Calculations on PmP$_2$O$_6$Br (P2$_1$) with r2SCAN+rVV10 yield a volume of 16.3 Å³ per atom.
With r2SCAN+U, we obtain for Na$_3$CoC$_2$O$_6$Cl (Fd-3) a volume of 13.2 Å³ per atom. As measured, Na3CoC2O6Cl (Fd-3) has a volume of 13.18 Å³/atom (123 K, diffraction).